Computed values

[GGA-PBE] antifluorite Rb2Te (remark: doubtful): hole mass (harmonic mean over directions) = 2.403 m_e
[GGA-PBEsol] tetragonal ordered Ge0.5Si0.5O2 (I-4), +2.4% biaxial strain in the (110) plane (remark: doubtful): hole mass (harmonic mean over directions) = 4.872 m_e
[GGA-PBEsol] ordered W0.5Mo0.5Se2, 2D slab, +2.25% uniaxial strain along a shortest lattice vector, other dimensions held: hole mass (harmonic mean over directions) = 0.512 m_e, energy relative to the unstrained cell = 5.545 meV/atom, uniaxial stress, positive in tension = 2.512 N/m
[mBJ] tetragonal ordered Cs0.5K0.5F (P4/mmm) (remark: doubtful): hole mass (harmonic mean over directions) = 1.880 m_e
[GGA-PBE] rhombohedral AlZnScO4 (R3m) (remark: doubtful): hole mass (harmonic mean over directions) = 1.732 m_e
[revPBE] monoclinic SnTi2Pb3O9 (Cm): hole mass (harmonic mean over directions) = 0.653 m_e
[GGA-PBE] tetragonal AlB3N4 (P-4m2), +3% biaxial strain in the (110) plane: hole mass (harmonic mean over directions) = 0.742 m_e, energy relative to the unstrained cell = 22.84 meV/atom, mean in-plane stress, positive in tension = 17.42 GPa
[GGA-PBE] rhombohedral Zn7S2Se5 (R3m): hole mass (harmonic mean over directions) = 0.294 m_e
[PBE+D3(BJ)] hexagonal ordered W0.25Mo0.75S2 (P-6m2), -2% biaxial strain in the (0001) plane: hole mass (harmonic mean over directions) = 0.828 m_e, energy relative to the unstrained cell = 13.46 meV/atom, mean in-plane stress, positive in tension = -6.221 GPa
[GGA-PBE] ordered W0.5Mo0.5Te2, 2D slab, +0.8% biaxial strain in its plane: hole mass (harmonic mean over directions) = 0.508 m_e, energy relative to the unstrained cell = 1.472 meV/atom, mean in-plane stress, positive in tension = 0.806 N/m
[GFN1-xTB (tight binding)] rhombohedral ordered W0.5Mo0.5S2 (R3m), -2.4% biaxial strain in the (0001) plane (remark: doubtful: it relaxed to a cell whose proportions differ from the given one's by over 8%): hole mass (harmonic mean over directions) = 0.807 m_e, energy relative to the unstrained cell = 14.17 meV/atom, mean in-plane stress, positive in tension = -5.717 GPa
[r²SCAN] cubic TiBaO3 (Pm-3m), -2.4% uniaxial strain along [110] (remark: doubtful): hole mass (harmonic mean over directions) = 1.199 m_e
[DFT-LDA] edgarbaileyite (Hg6Si2O7), +1.6% uniaxial strain along [100], other dimensions held: hole mass (harmonic mean over directions) = 0.735 m_e
[PBE+D3(BJ)] rhombohedral HgPbTe2 (R3m), +1.2% biaxial strain in the (0001) plane: hole mass (harmonic mean over directions) = 0.343 m_e, energy relative to the unstrained cell = 1.623 meV/atom, mean in-plane stress, positive in tension = 0.578 GPa
[GGA-PBE] rhombohedral CdPbSTe (R3m): hole mass (harmonic mean over directions) = 0.435 m_e, shear modulus (Hill average) = 16.12 GPa, Young's modulus (Hill average) = 42.88 GPa, elastic constant C11 = 75.33 GPa, elastic constant C12 = 37.00 GPa
[r²SCAN] Ni3TeO6 (R3), -3% biaxial strain in the (0001) plane, other dimensions held: hole mass (harmonic mean over directions) = 3.761 m_e, largest spin moment on one atom = 1.646 μB, energy relative to the unstrained cell = 29.41 meV/atom, mean in-plane stress, positive in tension = -15.73 GPa; vs expt.: unstrained Ni3TeO6 (R3): ordered moment 1.93 μB (for Ni, 1.5 K, neutron powder diffraction)
[DFT-LDA] CsO3Cl (Pmn21), +4.5% biaxial strain in the (100) plane, other dimensions held (remark: doubtful): hole mass (harmonic mean over directions) = 3.485 m_e
[GGA-PBE] monoclinic ordered YCl1.5Br1.5 (Pm) (remark: doubtful): hole mass (harmonic mean over directions) = 1.983 m_e
[GGA-PBE] tetragonal TiO2 (P42/nmc), at 8 GPa (remark: doubtful): hole mass (harmonic mean over directions) = 1.110 m_e; vs expt.: TiO2 (anatase, I41/amd) at ambient pressure: hole mass 0.8 m_e
[GGA-PBE] orthorhombic ordered Zr0.25Ti0.75O2 (C222), +2% uniaxial strain along [001], other dimensions held (remark: doubtful): hole mass (harmonic mean over directions) = 2.665 m_e
[GGA-PBE] orthorhombic Ti2N2O (Cmc21), -1% uniaxial strain along [001] (remark: doubtful): hole mass (harmonic mean over directions) = 1.892 m_e
[AM05+U] Au3PS4 (Pmn21): hole mass (harmonic mean over directions) = 0.662 m_e
[GGA-PBE] monoclinic NbLiO3 (C2/m), +0.8% uniaxial strain along [100]: hole mass (harmonic mean over directions) = 1.514 m_e
[PBE+D3(BJ)] monoclinic ordered Ge0.25Si0.75O2 (C2/m), +1% biaxial strain in the (100) plane: hole mass (harmonic mean over directions) = 1.292 m_e
[LDA+U] hexagonal Pd3Mg2O8 (P63mc) (remark: doubtful): hole mass (harmonic mean over directions) = 3.958 m_e
[GGA-PBE] monoclinic HgCd6SeTe6 (Cm) (remark: doubtful: the gap is so narrow that the bands may be inverted): hole mass (harmonic mean over directions) = 0.080 m_e
[r2SCAN+D3(BJ)] cubic Si3N4, +1.6% biaxial strain in the (110) plane, other dimensions held (remark: doubtful): hole mass (harmonic mean over directions) = 0.744 m_e
[LAK] trigonal In2BN3 (P3m1): hole mass (harmonic mean over directions) = 0.292 m_e
[GGA-PBEsol] SrZnSn2O6 (R3) (remark: doubtful): hole mass (harmonic mean over directions) = 2.002 m_e
[DFT-LDA] cubic InK3F6 (Fm-3m): hole mass (harmonic mean over directions) = 2.040 m_e
[mBJ] orthorhombic HfYNO2 (Pmma): hole mass (harmonic mean over directions) = 0.590 m_e
[optB88-vdW] trigonal TiCe2O6 (P-3m1) (remark: doubtful): hole mass (harmonic mean over directions) = 1.011 m_e